Formula & Space group & Case & expt. & Functional & Remark & Result \\
\hline
Cu3Au-type NbIr₃ & - & (311)-oriented surface, 7.0-Å-thick slab & - & BLYP & - & DOS near EF (about ±0.2 eV) 0.997 states/eV per atom \\
ordered Zr₀.₇₅Ti₀.₂₅Rh & P4/mmm & (110)-oriented surface, 11.0-Å-thick slab & - & TM & - & theoretical electronic band gap 0.00 eV \\
Ti₂Ge & I4/mcm & (101)-oriented surface, 3.9-Å-thick slab & - & PBEsol+DMFT & - & largest long-lived d-shell local moment in the paramagnetic state 0.427 μB; maximum instantaneous local moment of a d shell 1.705 μB; quasiparticle mass enhancement 1/Z 1.345 \\
Cs₅CuBi₂ & R3̄m & - & - & GGA-PBEsol & - & bulk modulus B 13 GPa \\
Sc₃Ni₇P₄ & C2/m & - & - & HSE & - & DOS near EF (about ±0.4 eV) 0.414 states/eV per atom \\
BaS₂O & Aea2 & - & - & r²SCAN & doubtful: the cell and its end members may not have kept one structure & enthalpy of mixing ΔH_mix from the Aea2 end members BaO₃ and BaS₃ 124.9 meV atom⁻¹ \\
Y₃ScO₆ & R3̄ & Mo at the Y position, site fraction 1/12 & - & HSE & - & theoretical largest Eg near the Fermi energy 3.411 eV; theoretical E_LUMO − E_HOMO 3.411 eV; total magnetization of the cell 3 μB \\
CoNiCuAl & F4̄3m & Ge at the Al position, site fraction 1/8 & - & r²SCAN & - & unit cell dimension a 5.629 Å; mean distance between the dopant and its 8 nearest neighbours 2.408 Å; change in cell volume per atom 0.060 % \\
Au₂Ag & Pnma & (100)-oriented surface, 8.7-Å-thick slab & - & GGA-PBEsol & doubtful: the k-mesh, or the interpolation on it, may be too coarse & work function Φ 4.75 eV \\
magnesium molybdate (MgMoO₄) & C2/c & ultrathin sheet, 2 monolayers & bulk MgMoO4 (C2/m): band gap 4.97 eV (single crystal, optical absorption edge) & rVV10 & - & theoretical electronic band gap 2.88 eV \\
NbFe2 & Fd-3m & Zn substituting for Fe, 1 in 16 & - & PBEsol+DMFT & - & largest long-lived d-shell local moment in the paramagnetic state 0.665 μB; maximum instantaneous local moment of a d shell 1.909 μB \\
SrRhGa₃ & I4mm & - & - & LDA & - & DOS near EF (about ±0.4 eV) 0.507 states/eV per atom \\
Li₄Sc₃InTe₈ & C2/m & - & - & MS0 & doubtful: it includes the strain energy of another functional's geometry & enthalpy of formation -1.07 eV/atom \\
ordered WS₁.₄Se₀.₆ & - & Te at the S position (site 3 of 7) in a sheet, site fraction 1/14 & - & TASK & - & theoretical largest Eg near the Fermi energy 2.046 eV; theoretical E_LUMO − E_HOMO 2.046 eV \\
Hf₃ZrN & Pm3̄m & C at the N position, site fraction 1/8 & - & r2SCAN-L & - & DOS near EF (about ±0.4 eV) 0.905 states/eV per atom \\
CaSn₂Ge₂O₉ & C2 & - & - & HSE & - & V/N 13.6 Å³ per atom \\
Mn2Fe3Ni2 & C2/m & (100) surface, 9.9 Å film & - & SCAN+rVV10 & not the ground state; doubtful: it includes the strain energy of another functional's geometry & surface formation energy 2.20 J/m2 \\
Sr2La2MgIn3 & R3m & - & - & HSE & - & theoretical electronic band gap 0.00 eV \\
LaNiAu2 & Cmcm & (001) surface, 7.5 Å film & - & r²SCAN & - & DOS near EF (about ±0.2 eV) 0.624 states/eV per atom \\
ordered Cd₀.₅Hg₀.₂₅Zn₀.₂₅S & Pm & P at the S position (next to 3 Cd and 1 Zn), with 25% phosphorus & - & mBJ & - & theoretical largest Eg near the Fermi energy 1.101 eV; theoretical E_LUMO − E_HOMO 0.000 eV \\
ZrAu3Al2 & P63/mmc & Pt substituting for Au (11-fold site), 1 in 18 & - & r²SCAN & - & substitution energy -1.34 eV \\
wurtz-stannite MgCu₂SiSe₄ & - & Sb at the Si position, site fraction 1/4 & - & GGA-PBEsol & doubtful & total magnetization of the cell 0.346 μB; max. atomic spin moment ms 0.040 μB \\
ordered Ba₀.₅Sr₀.₅Po & P4/mmm & - & - & HSE & - & Hill shear modulus 17.18 GPa; VRH Young's modulus 42.45 GPa; enthalpy of mixing ΔH_mix from the Fm3̄m end members BaPo and SrPo 19.00 meV atom⁻¹; Poisson's ratio (Voigt–Reuss–Hill average) 0.236; polycrystalline longitudinal sound velocity 2.840 km/s; polycrystalline shear wave velocity 1.670 km/s \\
K2NaCdF6 & I4/m & Hg substituting for Cd, 1 in 4 & - & r²SCAN & - & unit cell dimension a 6.002 Å; lattice parameter c 8.742 Å; mean distance between the dopant and its 6 nearest neighbours 2.104 Å; change in cell volume per atom 0.731 % \\